[HSE06] LaScO3 (lanthanum scandium oxide) (space group P2_1/m, no. 11), (001) face, 19.2 Å thin film: calculated Eg (direct) = 4.834 eV [expt.: bulk LaScO3 (Pnma): band gap 6.0 eV (onset of optical conductivity)]